In experiments on unstrained ScAs (Fm-3m), the band gap is 0 eV (metallic, no gap). r²SCAN gives scandium arsenide (space group Fm-3m) (cell parameters taken from ScP) a computed band gap of 0.00 eV.
r²SCAN gives Al₅WTi₂ (space group P4/mmm) an atomic volume of 15.5 Å3/atom.
As measured, unstrained SrS (rock salt, Fm-3m) has a band gap of 4.3 eV (indirect). GGA-PBE predicts that B1 strontium sulfide (uniaxial strain ε = -1% along [001]) has a computed band gap of 2.55 eV.
Experimentally, YIn3 (Pm-3m) has a volume of 24.33 Å³/atom (diffraction). PET-MAD-S 1.6 (machine-learned potential) gives AuCu3-type YIn3 (space group Pm-3m) an atomic volume of 24.5 Å3/atom.
r²SCAN gives Ti2NbTaN4 (space group Cmmm) an E_f of -1.52 eV/atom.
Experimentally, C (Fd-3m) has a smallest direct gap of 7.3 eV (diamond, 298 K). GW (G0W0 from PBEsol) predicts that C (space group Fd-3m) has a computed Eg^dir of 7.346 eV.
PET-OMAD-S (machine-learned potential) predicts that ordered Mg₀.₅Zn₀.₅S (space group P-4m2) has an atomic volume of 20.8 Å3/atom.
In the lab, Al2Cu (I4/mcm) shows a = 6.067, c = 4.877 Å (theta, tetragonal, diffraction) and a density of 4.35 g/cm³. GGA-PBEsol predicts that theta-Al2Cu (space group I4/mcm) has a cell length a of 5.996 Å, a c of 4.833 Å, a mass density of 4.492 g/cm3, a mean NN distance of 2.511 Å, a shortest Cu–X distance (X in the first shell) of 2.416 Å and a maximum distance from Cu to its first-shell neighbors of 2.558 Å.